Calculated properties

- TlOCN [Ima2]: GGA-PBE calculated min. direct gap 2.74 eV
- ordered Ba0.5Ca0.5CO3 [R-3c]: PBE0 calculated min. direct gap 7.43 eV, mass per unit volume 3.44 g/cm^3; vs measured: Ba0.5Ca0.5CO3 (barytocalcite, P21/m): density 3.7 g/cm³
- MgCl2 [Pa-3]: r²SCAN+rVV10 calculated min. direct gap 5.18 eV; vs measured: MgCl2 (R-3m): band gap 7.5 eV (estimated from Cl K X-ray emission and absorption spectra)
- CaMn2Sb2 [I41md]: HSE06 calculated min. direct gap 1.05 eV, mass per unit volume 4.80 g/cm^3
- K3AsTe4 [Pnma]: HSE06 calculated min. direct gap 1.10 eV
- ZrAg2Cs2Te4 [C222]: HSE06 calculated min. direct gap 2.41 eV, mass per unit volume 5.25 g/cm^3, energy relative to competing phases -54 meV per atom
- Cd2Al2Te5 [C2]: HSE06 calculated min. direct gap 2.28 eV
- Li3B2Cl9 [P-1]: r²SCAN+rVV10 calculated min. direct gap 3.76 eV
- Hg2AgO2F [C2/m]: HSE06 calculated min. direct gap 1.36 eV
- AuLiI2 [P3221]: HSE06 calculated min. direct gap 4.16 eV
- Pt3Tl2S4 [P2/m]: HSE06 calculated min. direct gap 0.81 eV
- Li2Mn2(SO4)3 [Fmm2]: r²SCAN calculated min. direct gap 3.74 eV
- CeNBr3 [F222]: HSE06 calculated min. direct gap 4.61 eV
- KClF4 [I4/mcm]: HSE06 calculated min. direct gap 5.57 eV
- Ni3(BO3)2 [Pnnm]: HSE06 calculated min. direct gap 4.99 eV, mass per unit volume 4.87 g/cm^3
- GeSe2O6 [P21/c]: HSE06 calculated min. direct gap 5.86 eV; vs measured: band gap 5.27 eV (powder, optical diffuse reflectance)
- BeGeP2 [I-42d]: HSE06 calculated min. direct gap 1.90 eV
- (C2H3N3)2(I2) [P-1]: HSE06 calculated min. direct gap 3.44 eV
- Bi2AgNaO4 [C2]: HSE06 calculated min. direct gap 1.79 eV
- I-AuBr: HSE06 calculated min. direct gap 2.45 eV
- BaGaSiH [P3m1]: HSE06 calculated min. direct gap 1.53 eV
- Pt3Ca2O8 [R-3m]: HSE06 calculated min. direct gap 3.15 eV, mass per unit volume 7.74 g/cm^3, energy relative to competing phases -52 meV per atom
- OsAsP [Pmn21]: HSE06 calculated min. direct gap 1.69 eV
- ScLaSe3 [Cmcm]: r²SCANh calculated min. direct gap 1.57 eV, mass per unit volume 5.53 g/cm^3